{"formula": "rhombohedral CsTmS2", "sg": "R-3m", "xc": "r2SCAN+rVV10", "m_e* (DOS) [mₑ]": 1.1, "N_c at 300 K [cm⁻³]": 3e+19, "energy offset of the second conduction band from the first [eV]": 2.03, "m_h* [mₑ]": 0.91, "DOS effective mass m*_DOS (holes) [mₑ]": 1.9, "VB effective density of states at 300 K [cm⁻³]": 6.4e+19}
{"formula": "LaCuTa2O7Br", "sg": "P4/mmm", "xc": "r2SCAN+U", "unsigned on-site spin magnetic moment (Cu, w/ SOC) [μB]": 0.64}
{"formula": "orthorhombic Ba5TiN4F2", "sg": "Amm2", "xc": "HSE06", "calculated E_g (direct) [eV]": 1.62, "calculated band gap including spin-orbit coupling [eV]": 1.55}
{"formula": "Mg2Pd3Sn3", "sg": "P63/mcm", "xc": "r2SCAN", "real part of the relative permittivity at 633 nm": -9.1, "ε″(633 nm)": 24}
{"formula": "tetragonal Ca5PdIn4", "sg": "P4/mmm", "xc": "r2SCAN", "Fermi-level DOS projected onto Ca 3d orbitals (per eV per Ca atom)": 0.34, "Fermi-level DOS projected onto Pd 4d orbitals (per eV per Pd atom)": 0.11, "Fermi-level DOS projected onto In 5s orbitals (per eV per In atom)": 0.051, "Fermi-level DOS projected onto In 5p orbitals (per eV per In atom)": 0.49}
{"formula": "hexagonal Mg6AgIn", "sg": "P-6m2", "xc": "r2SCAN", "remark": "metallic, and in good metals electrons carry most of the heat", "B/G": 1.90, "longitudinal sound velocity v_L [km/s]": 4.75, "shear sound velocity [km/s]": 2.64, "average sound velocity [km/s]": 2.94, "Debye temperature T_D [K]": 318, "minimum lattice thermal conductivity κ_min [W m-1 K-1]": 0.74}
{"formula": "Rb2UF8", "sg": "Imm2", "xc": "r2SCAN", "hole mass parallel to the c-axis [mₑ]": 19, "hole eff. mass (b direction) [mₑ]": 35, "a-axis hole mass m_h,a [mₑ]": 38}
{"formula": "orthorhombic TlFeF3", "sg": "Cmmm", "xc": "r2SCAN+U shifted to the HSE06 gap", "real part of the refractive index for E ∥ a at 589 nm": 1.87, "b-axis refractive index at 589 nm": 1.86, "refractive index n_c at 589 nm": 1.85}
{"formula": "Ba6Ir2In", "sg": "Immm", "xc": "r2SCAN", "total DOS at the Fermi energy calculated with SOC [per eV per atom]": 0.55}
{"formula": "monoclinic LiPm2IrO6", "sg": "P2_1/c", "xc": "HSE06", "remark": "4f moments left out", "max abs(m) in Ir atomic spheres [μB]": 0.89, "max abs(m) in O atomic spheres [μB]": 0.18}
{"formula": "tetragonal Cr2AlSi3", "sg": "P4mm", "xc": "r2SCAN", "absorption cross section per unit volume of a small sphere in water from 400 to 700 nm [μm²/μm³]": 5.1, "absorption cross section per unit volume of a small sphere in water from 700 to 1350 nm [μm²/μm³]": 3.0}
{"formula": "Li2PaUO6", "sg": "R-3", "xc": "r2SCAN", "m_e* (DOS) [mₑ]": 5.3, "N_c at 300 K [cm⁻³]": 3.1e+20, "energy separation to the next conduction band of the same spin [eV]": 0.01, "absolute energy difference between the majority- and minority-spin conduction band edges [eV]": 0.10, "DOS effective mass m*_DOS (holes) [mₑ]": 31, "VB effective density of states at 300 K [cm⁻³]": 4.4e+21}
{"formula": "hexagonal TmRu3B2", "sg": "P6/mmm", "xc": "r2SCAN", "remark": "metallic, and in good metals electrons carry most of the heat", "B/G": 2.15, "longitudinal sound velocity v_L [km/s]": 6.08, "shear sound velocity [km/s]": 3.26, "average sound velocity [km/s]": 3.64, "Debye temperature T_D [K]": 462, "minimum lattice thermal conductivity κ_min [W m-1 K-1]": 1.3}
{"formula": "triclinic KCuP3O9", "sg": "P1", "xc": "r2SCAN+U", "average QTAIM atomic volume of K [Å3]": 19.8, "average QTAIM atomic volume of Cu [Å3]": 8.7, "average QTAIM atomic volume of P [Å3]": 3.0, "average QTAIM atomic volume of O [Å3]": 16.4}
{"formula": "cubic La2FeGa6", "sg": "Fm-3m", "xc": "r2SCAN", "remark": "metallic, and in good metals electrons carry most of the heat", "B/G": 1.83, "longitudinal sound velocity v_L [km/s]": 4.36, "shear sound velocity [km/s]": 2.45, "average sound velocity [km/s]": 2.73, "Debye temperature T_D [K]": 299, "minimum lattice thermal conductivity κ_min [W m-1 K-1]": 0.70}
{"formula": "monoclinic NaCuAsO4", "sg": "P2_1/c", "xc": "r2SCAN", "stiffness matrix element C46 [GPa]": 3.0}
{"formula": "triclinic C20H26MnN4O12S2", "sg": "P-1", "xc": "r2SCAN+rVV10 shifted to the HSE06 gap", "refractive index n at 14° from [100] (λ = 589 nm)": 1.55, "refractive index n at 24° from [010] (λ = 589 nm)": 1.81, "principal index of refraction at λ = 589 nm with vibration direction 38° from c": 1.91}
{"formula": "Mn3GeN", "sg": "I4/mcm", "xc": "r2SCAN", "N magnetic moment [μB]": -0.03}
{"formula": "trigonal KCaPuCl6", "sg": "P-31c", "xc": "r2SCAN+rVV10", "net magnetic moment μ [Bohr magnetons per atom]": 0.6}
{"formula": "tetragonal Cr2Ni9Al", "sg": "P4/mmm", "xc": "r2SCAN", "abs(C_Q) for Al [MHz]": 0.248, "highest NQR transition frequency for Al [MHz]": 0.074}
{"formula": "rhombohedral Cs3Be2F8", "sg": "R-3m", "xc": "r2SCAN", "volume per atom [Å3/atom]": 18}
{"formula": "monoclinic BaCa2SnI8", "sg": "P2/m", "xc": "r2SCAN+rVV10", "volume per atom [Å3/atom]": 44}
{"formula": "orthorhombic CuSe2O5 (copper diselenite)", "sg": "Pbcn", "experimental value": "CuSe2O5 (C2/c): volume = 13.97 Å³/atom (292 K, diffraction)", "xc": "r2SCAN", "volume per atom [Å3/atom]": 13}
{"formula": "orthorhombic BaMn2PN", "sg": "Cmcm", "xc": "r2SCAN", "magnetic transition temperature (MFA) [K]": 1640, "Curie–Weiss θ [K]": -3330, "energy width of the spin-wave spectrum [meV]": 204, "magnon velocity (minimum) [km/s]": 23}
{"formula": "Sr2ZnWO6", "sg": "P21/c", "xc": "r2SCAN", "calculated electronic band gap [eV]": 3.4}
{"formula": "TaVF6", "sg": "R-3m", "xc": "GW (G0W0 from r2SCAN)", "calculated E_g (direct) [eV]": 3.12, "abs(E_VBM↑ − E_VBM↓) [eV]": 0.32, "energy separation between the spin-up and spin-down conduction band minima [eV]": 0.51, "Z(VBM)": 0.69, "quasiparticle residue at the bottom of the conduction band": 0.70}
{"formula": "orthorhombic Ba2CaPd2", "sg": "Immm", "xc": "r2SCAN", "450 nm reflectance [%]": 42, "550 nm reflectance [%]": 46, "633 nm reflectance [%]": 47, "650 nm reflectance [%]": 47}
{"formula": "tetragonal Ag2InSn", "sg": "P4/mmm", "xc": "r2SCAN", "wavelength of the dip in reflectivity [nm]": 510, "dip reflectance [%]": 69}
{"formula": "monoclinic La4B4Cl5", "sg": "C2/m", "xc": "r2SCAN", "occupation n_3p per Cl atom": 5.4, "Cl 3p-band center vs. E_F (occupied states) [eV]": -5.89}
{"formula": "monoclinic K2ScNp3O12", "sg": "C2/m", "xc": "r2SCAN+U", "formation energy from the elements [eV atom⁻¹]": -2.8}
{"formula": "Sc3Ru2Ga4", "sg": "C2/m", "xc": "r2SCAN", "unscreened intraband plasma energy [eV]": 2.66, "lowest principal unscreened plasma frequency [eV]": 2.01, "lowest bulk plasmon energy [eV]": 16.50, "solar-weighted absorptance of an optically thick sample [%]": 46, "daylight transmittance of a 10 nm film [%]": 22, "width of the hyperbolic region [eV]": 0.00}
{"formula": "monoclinic CaAg2SiF8", "sg": "P2/m", "xc": "r2SCAN", "volume per atom [Å3/atom]": 14}